Computed values

- InBa2BSe5 (Pmc21, #26): DFT (PBE) computed smallest direct band-gap energy Eg,dir 1.47 eV
- β-Na2S2 (P63/mmc): hybrid DFT (HSE06) computed smallest direct band-gap energy Eg,dir 2.34 eV
- Ba4NAt4Cl (I222, #23): hybrid DFT (HSE06) computed smallest direct band-gap energy Eg,dir 2.59 eV
- LiAsSe2 (Pca21, #29): hybrid DFT (HSE06) computed smallest direct band-gap energy Eg,dir 1.42 eV [measured: LiAsSe2 (Cc): band gap 1.11 eV (powder)]